Calculated properties

According to LDA, Ba$_{2}$TiTaO$_{6}$ (P4/mmm) (remark: doubtful) has a lattice parameter c of 8.007 Å.

At the rSCAN level, Cr$_{2}$AlTaSe$_{6}$ (R3) shows a magnetic moment of 0.41 μ_B/atom.

At the MACE-MPA-0+D3(BJ) (machine-learned potential) level, cuprite (dicopper oxide) (uniaxial strain ε = +1.5% along [001]) (remark: without LO-TO splitting) shows a highest phonon wavenumber at q = 0 (without LO–TO splitting) of 636 1/cm. Experimentally, unstrained Cu2O (cuprite, Pn-3m) has a highest zone-centre phonon of 605 cm⁻¹ (single crystal, infrared reflectance with Kramers-Kronig transformation).

According to PBEsol, CdZnNbVO$_{7}$ (P1) (-3% isotropic strain within the (001) plane) (remark: doubtful) has a directionally averaged hole effective mass (harmonic mean) of 2.415 m_0.

According to PBEsol, ZrMoN2 (P-3m1) (-2% uniaxial strain along [0001]) has a near-Fermi-level density of states (DOS, window half-width ≈ 0.2 eV) of 0.350 states/eV per atom, an elastic strain energy of 8.716 meV atom⁻¹ and a σ (uniaxial, tension positive) of -12.27 GPa.

At the PET-OMAD-S+D3(BJ) (machine-learned potential) level, Ruddlesden–Popper Li$_{2}$SrTa$_{2}$O$_{7}$ (I4/mmm) (uniaxial strain ε = -1.5% along [001]) shows a volume per atom of 11.2 Å³ per atom. Experiment gives unstrained Li2SrTa2O7 (I4/mmm) a volume of 11.83 Å³/atom (diffraction).

According to PBEsol, TiSe (titanium monoselenide) (Pnma) (uniaxial strain ε = +1.6% along [100]) has a near-Fermi-level density of states (DOS, window half-width ≈ 0.2 eV) of 0.523 states/eV per atom, an elastic strain energy of 1.143 meV atom⁻¹ and a σ (uniaxial, tension positive) of 1.480 GPa.

At the r²SCAN level, TlI (thallous iodide) (Cmcm) shows a mass per unit volume of 6.836 g/cm3, an average nearest-neighbor distance ⟨d$_{NN}$⟩ of 3.345 Å, a unit-cell edge length a of 4.671 Å, a lattice parameter b of 13.11 Å, a lattice parameter c of 5.258 Å and a mean bond length between the Tl site and its 9 nearest neighbours of 3.687 Å. Measurements on TlI (Cmcm) find a density of 7.09 g/cm³ (yellow) and a = 4.582, b = 12.92, c = 5.251 Å (diffraction, on the paper's own axes).

According to HSE06@PBE, B1 sodium iodide has a computed E$_{gap}$ of 4.58 eV. Experimentally, it has a band gap of 5.96 eV (from Wannier series limit, n=1 and 2 lines, optical exciton series).

According to MACE-MPA-0 (machine-learned potential), TaCuAl (Cmmm) has a G$_{Hill}$ of 56.54 GPa, a Hill-averaged Young's modulus of 150.4 GPa, a ν (Hill average) of 0.330, a polycrystalline longitudinal sound velocity of 4.708 km s⁻¹, an isotropic aggregate V$_{S}$ of 2.372 km s⁻¹ and a Debye characteristic temperature from elastic data of 321.4 K.

At the MACE-MPA-0+D3(BJ) (machine-learned potential) level, normal spinel manganese gallate (uniaxial strain ε = -1.5% along [110]) shows a volume per atom of 11.1 Å³ per atom.

According to PBE, Ca2Mg4AsBi3 (Cm) (+2.4% uniaxial strain along [001]) has a m$_{e}$* of 0.05 m_0.